Computed values

Calculations on Ta6CN2 (P312) with WC yield a calculated band gap Eg of 0.00 eV.
With DFT (r2SCAN), we obtain for the cesium bromide CsBr (Fm-3m) (using the RbBr cell parameters) a calculated band gap Eg of 5.25 eV. In experiments on unstrained CsBr (Pm-3m), the band gap is 7.3 eV.